Compound & Space group & Theory & Remark & Theoretical band-gap energy [eV] & measured \\
\hline
Ag1 Rh1 S2 & #11 & HSE06 & - & 1.64 & - \\
Mg1 Se2 Zn1 & #115 & G0W0 with spin-orbit coupling & - & 3.46 & - \\
zinc hexafluorotitanate (ZnTiF$_6$) & #225 & r²SCAN & - & 4.73 & - \\
m-lithium manganese(III) oxide & - & HSE06 & - & 3.75 & - \\
Pm1 S3 Tl3 & #11 & GW (G0W0 from HSE06) & 4f levels left out & 2.16 & - \\
RbK(OH)2 & P21 & HSE06 & - & 5.55 & - \\
Mg2SiO4 & P-3m1 & DD-r2SCANH & - & 8.99 & Mg2SiO4 (forsterite, Pnma): band gap 8.8 eV (298 K, approximate value) \\
Ge2TeS & P21/m & G0W0 with spin-orbit coupling & - & 0.97 & - \\
Rb3AuGe4 & Pmmn & HSE06 & - & 1.31 & - \\
strontium peroxide (SrO$_2$) & #139 & r2SCAN+rVV10 & - & 3.41 & - \\
Ca3Ga3N5 & P-1 & HSE06 & - & 2.92 & - \\
Co1 Cu2 O4 & #227 & HSE06 & - & 0.97 & - \\
Sc1 Te2 & #71 & HSE06 & - & 0.00 & - \\
H6 K2 Li1 Mn1 & #225 & HSE06 & - & 0.00 & - \\
Mn1 Ni1 Si2 & #11 & r²SCAN & - & 0.00 & - \\
C2 O6 Y1 & #122 & HSE06 & - & 0.00 & - \\
As1 Ca1 Rh6 Si3 & #187 & r²SCAN & - & 0.00 & - \\
Hf2ZrN4 & I-42d & r²SCAN & - & 1.19 & - \\
sillenite-type Bi$_{12}$TiO$_{20}$ & - & HSE06 & - & 3.53 & band gap 3.1 eV (sillenite, single crystal) \\
Cl2 Li1 Rb1 & #63 & HSE06 & - & 6.55 & - \\
As1 K1 Mg1 & #129 & HSE06 & - & 1.94 & - \\
YAG garnet & - & DD-r2SCANH with spin-orbit coupling & - & 7.77 & optical gap 6.9 eV (295 K, host exciton peak) \\
kesterite Ag2ZnGeS4 & I-4 & HSE06 & - & 2.16 & Ag2ZnGeS4 (tetragonal, I-42m): band gap 2.5 eV \\
Sr2CrSbO6 & Fm-3m & r2SCAN+U & - & 1.83 & - \\